Simulation summary

Be₂Cd₂SSe₃ (P3m1) by HSE06 hybrid DFT (remark: without LO-TO splitting) → maximum zone-center phonon frequency (no LO-TO splitting) 601 cm^-1
rock-salt CaO (Fm-3m), +1.6% biaxial strain in the (111) plane, other dimensions held by DFT (PBEsol) → average ε_∞ 3.843, orientationally averaged refractive index in the long-wavelength limit 1.960, optical birefringence (extraordinary minus ordinary) -0.007; vs experiment: unstrained CaO (Fm-3m): electronic permittivity 3.4 (square of refractive index), refractive index 1.837 (at 600 nm)
Ga₂AlInN₃As (Pm) by r2SCAN meta-GGA → density of states within about 0.2 eV of the Fermi energy 0.062 states/eV per atom
AuRbH₃ (I4/mmm) by r2SCAN meta-GGA → atomic volume 16 Å³ per atom
Mn2OsAl3 (P4/mmm) by HSE06 hybrid DFT (remark: doubtful) → lowest zone-center optical phonon frequency (negative if imaginary) 111.5 cm^-1
Al₅CoTa (P4/mmm) by PET-OMat-S (machine-learned potential) → C44 70.50 GPa, Poisson's ratio (Voigt–Reuss–Hill average) 0.254, longitudinal acoustic velocity (polycrystalline average) 6.041 km/s, transverse acoustic velocity v_T in polycrystalline form 3.467 km/s, θ_D from elastic constants 460.2 K
AcAgOS (P4/nmm) by TM → atomic volume 19 Å³ per atom
PbGeSn₂S₃Se (Pm) by DFT (PBEsol) → transverse acoustic velocity v_T in polycrystalline form 1.801 km/s, θ_D from elastic constants 207.3 K
WMoRu3Ir3 (Amm2) by DFT (PBEsol) → θ_D from elastic constants 492.9 K
ZnTi₂ (P6₃/mmc) by r2SCAN meta-GGA (remark: doubtful: a missing or small moment may come from starting with too little spin, or none) → ρ_calc 5.589 g/cm3, average nearest-neighbor distance 2.642 Å, a 4.488 Å, lattice constant c 5.488 Å, average nearest-neighbor distance at the 11-coordinate Zn site 2.805 Å
SrRh2B2N (I4/mmm) by SevenNet-l3i5 (machine-learned potential) (remark: without LO-TO splitting) → maximum zone-center phonon frequency (no LO-TO splitting) 1082 cm^-1
GeP₂ (Pa-3) by DFT (PBEsol) → electron-phonon coupling constant λ 0.321, mean free path l_e of conduction electrons at 300 K 12.65 nm